First-principles data

Rb2AuAgS2 (rubidium gold silver sulfide) (C2/m) was studied in PET-OMAD-S (machine-learned potential), where its volume equals 33.1 Å³/atom. Within PET-OMat-S+D3(BJ) (machine-learned potential), CuInS2 (P3m1) is found to have a volume of 20.9 Å³/atom. Experiment gives CuInS2 (I-42d) a volume of 21.20 Å³/atom (diffraction). AlB2-type HfB2 (P6/mmm) was studied in HSEsol+SOC, where its volume equals 9.7 Å³/atom. Experiment gives it a volume of 9.90 Å³/atom (diffraction). MoNi5 intermetallic (Cmmm) was studied in EAM (force field), where its volume equals 11.5 Å³/atom. Hf2RuZn intermetallic (Fm-3m) was studied in TM, where its volume equals 17.1 Å³/atom. Within SevenNet-0 (machine-learned potential), HfZr2TiN4 (hafnium zirconium titanium nitride) (Pmmm) is found to have a volume of 11.6 Å³/atom. La3Te2S (P-3m1) (at 4 GPa) was studied in HISS, where its volume equals 29.2 Å³/atom. Within r2SCAN+SOC, ZrCu2Si2 (zirconium copper silicide) (Fmmm) is found to have a volume of 14.2 Å³/atom. In3GaP3As (R3m) was studied in DFT-LDA, where its volume equals 24.2 Å³/atom. Within rVV10, Cl3F (Cmc2_1) (P = 2 GPa) is found to have a volume of 20.7 Å³/atom. blue gold (AuIn2) was studied in HSE, where its volume equals 23.8 Å³/atom. In the lab, it shows a volume of 22.91 Å³/atom (diffraction). HfZrPtSe6 (hafnium zirconium platinum selenide) (P3m1) (-1% biaxial strain parallel to (0001)) was studied in rVV10, where its volume equals 24.4 Å³/atom. Within r²SCAN, ordered Si0.5Ge0.5O2 (Cc) is found to have a volume of 15.5 Å³/atom. VZnGa2 intermetallic (P4/mmm) was studied in AM05, where its volume equals 13.9 Å³/atom. Ti2PdPtZn2In2 (P-4m2) was studied in r2SCAN+rVV10, where its volume equals 16.2 Å³/atom. ordered AgI0.5Cl0.5 (P4/mmm) was studied in GFN1-xTB (tight binding), where its volume equals 25.7 Å³/atom. Within PET-OMat-S (machine-learned potential), In2Te3 (indium telluride) (I4_1md) is found to have a volume of 44.1 Å³/atom. Experiment gives In2Te3 (F-43m) a volume of 35.18 Å³/atom (diffraction). β-PbO2 (P42/mnm) was studied in r2SCAN+rVV10, where its volume equals 14.0 Å³/atom. In experiments on it, the volume is 13.88 Å³/atom (diffraction). L12 Pt3Pb (Pm-3m) was studied in EAM (force field), where its volume equals 18.8 Å³/atom. In the lab, it shows a volume of 16.71 Å³/atom (diffraction). Cu2ZnGeTe3S (Cm) was studied in GGA-PBEsol, where its volume equals 24.2 Å³/atom. TaTiMo2P4 (tantalum titanium molybdenum phosphide) (Pmm2) was studied in mBEEF, where its volume equals 14.7 Å³/atom. Within r²SCAN, HgZn3S2Te2 (R3m) is found to have a volume of 25.4 Å³/atom. Within r²SCAN, Zr3Ti3Ge2P (P-62m) is found to have a volume of 17.5 Å³/atom. TaS (tantalum sulfide) (I4_1md) was studied in r²SCAN, where its volume equals 15.3 Å³/atom. CeFeGe3 (cerium iron germanide) (I4mm) was studied in DFT-LDA, where its volume equals 17.3 Å³/atom. Within GGA-PBEsol, antiperovskite Sr3SnO (Pm-3m) is found to have a volume of 26.5 Å³/atom. Within HSEsol, SrNi2In2 (I4/mmm) is found to have a volume of 20.2 Å³/atom. ScTaO4 (I-4m2) was studied in r²SCAN, where its volume equals 13.2 Å³/atom. Sc3Ir2In intermetallic (P4/mmm) was studied in DFT-LDA, where its volume equals 17.7 Å³/atom. Within r²SCAN, ReGe (P213) is found to have a volume of 14.7 Å³/atom. BeCdGe2As4 (I-4) (uniaxial [001] strain of +1%) was studied in GGA-PBEsol, where its volume equals 22.2 Å³/atom. Co2WSi3 (cobalt tungsten silicide) (P-4m2) was studied in HSE, where its volume equals 13.2 Å³/atom.